Ca15Eu(O2)16 (I4/mmm) by r2SCAN meta-GGA → volume 12.1 Å³ per atom
LiSr6La2V3O16 (C2/m) by r2SCAN+U → volume 13.2 Å³ per atom
MgTi2CN2 (No. 164) by r2SCAN meta-GGA → volume 9.9 Å³ per atom
RbHfAsS (R3m) by r2SCAN meta-GGA → volume 25.7 Å³ per atom
Ca4ZnO5 (R-3m) by r2SCAN meta-GGA → volume 12.8 Å³ per atom
KNbO3 (No. 148) by r2SCAN meta-GGA → volume 15.2 Å³ per atom; vs measured: KNbO3 (P4mm): volume = 12.98 Å³/atom (diffraction)
Ni3Al4O9 (No. 8) by r2SCAN meta-GGA → volume 9.4 Å³ per atom
MgCdTeSe (R3m) by r2SCAN+rVV10 → volume 30.4 Å³ per atom
Na2AgAs (No. 63) by r2SCAN+rVV10 → volume 22.2 Å³ per atom; vs measured: Na2AgAs (C2221): volume = 22.60 Å³/atom (diffraction)
Cu2Au7 (No. 162) by r2SCAN meta-GGA → volume 16.4 Å³ per atom
HfWC2 (No. 194) by r2SCAN meta-GGA → volume 11.3 Å³ per atom
Sc6TaTe7I7 (No. 147) by r2SCAN+D4 → volume 33.5 Å³ per atom
PaPtSn (No. 216) by r2SCAN meta-GGA → volume 24.8 Å³ per atom
Li3AsSe4 (No. 121) by r2SCANh → volume 23.8 Å³ per atom
VW4C5 (No. 194) by r2SCAN meta-GGA → volume 10.1 Å³ per atom
CsAl2Ti2F15 (R-3c) by r2SCAN meta-GGA → volume 14.4 Å³ per atom